compound & space group & theory & shear elastic modulus [GPa] & Young's modulus E [GPa] & observed \\
\hline
tetragonal TaNb$_{4}$Ga$_{3}$ & I4/mcm & DFT (r2SCAN) & 90 & 230 & - \\
GdNiAl4 & Cmcm & DFT (r2SCAN) & 66 & 162 & - \\
tetragonal U$_{2}$Ru$_{2}$Sn & P4/mbm & DFT (r2SCAN) & 32 & 89 & - \\
rhombohedral Ni$_{16}$MnSn$_{15}$O$_{48}$ & R3 & r²SCAN+U & 83 & 217 & - \\
orthorhombic Cu$_{2}$TiS$_{4}$ & Imma & DFT (r2SCAN) & 32 & 85 & - \\
Mn3FeGe2 & Amm2 & DFT (r2SCAN) & 52 & 133 & - \\
monoclinic Li$_{3}$MgAl$_{2}$ & P2$_{1}$/m & r²SCAN+rVV10 & 24 & 60 & - \\
PdCrSbO6 & P42nm & DFT (r2SCAN) & 79 & 213 & - \\
monoclinic CaBiO$_{2}$Cl & P2$_{1}$/m & DFT (r2SCAN) & 21 & 55 & - \\
CuGeAsSe & R3m & DFT (r2SCAN) & 32 & 83 & - \\
orthorhombic AgPS & Pnma & r²SCAN+rVV10 & 17 & 46 & - \\
zinc-blende HgSe & F-43m & r²SCAN+rVV10 & 13 & 35 & shear modulus = 14.8 GPa (isotropic average of measured elastic constants) \\
Hf2Ta2Rh & I4/mmm & DFT (r2SCAN) & 64 & 171 & - \\
cubic LaCu$_{3}$Ga$_{4}$O$_{12}$ & Im-3 & DFT (r2SCAN) & 114 & 290 & - \\
Bi7RhSb24Se48 & Cm & r²SCAN+rVV10 & 9 & 26 & - \\
tetragonal Nb$_{6}$OsPd & I4/mmm & DFT (r2SCAN) & 75 & 200 & - \\
triclinic Gd$_{3}$CuO$_{6}$ & P-1 & DFT (r2SCAN) & 59 & 155 & - \\
Sr5Sn3 & I4/mcm & DFT-PBEsol & 19 & 47 & - \\
Pd3Zn & I4/mmm & DFT (r2SCAN) & 41 & 114 & - \\
orthorhombic YSeI & Pmmn & r²SCAN+rVV10 & 15 & 37 & - \\
tetragonal Fe$_{3}$CoAl$_{4}$ & P4/mmm & DFT (r2SCAN) & 99 & 243 & - \\
tetragonal PbSn$_{3}$ & P-4m2 & DFT (r2SCAN) & 20 & 52 & - \\
orthorhombic Y$_{2}$NiInSn$_{5}$ & Amm2 & DFT (r2SCAN) & 38 & 97 & - \\
Li7Nb12O24 & P-1 & DFT (r2SCAN) & 72 & 180 & - \\
TiIrGe & Ima2 & DFT-PBEsol & 72 & 193 & - \\
orthorhombic Zr$_{4}$ZnGa$_{3}$ & Pmm2 & DFT (r2SCAN) & 69 & 174 & - \\
orthorhombic CoRuO$_{4}$ & Cmmm & DFT (r2SCAN) & 130 & 337 & - \\
orthorhombic HfTaC & Pnma & DFT (r2SCAN) & 133 & 330 & - \\
tetragonal Sm$_{16}$Zn$_{7}$GaSb$_{32}$ & I-42m & r²SCAN+rVV10 & 36 & 90 & - \\
cubic Sc$_{3}$SbTe$_{3}$ & I4$_{1}$32 & r²SCAN+rVV10 & 32 & 79 & - \\
tetragonal Sc$_{2}$TiPt$_{3}$ & P4/mmm & DFT (r2SCAN) & 40 & 109 & - \\
cubic P$_{4}$O$_{6}$ & I-43m & r²SCAN+rVV10 & 3 & 8 & - \\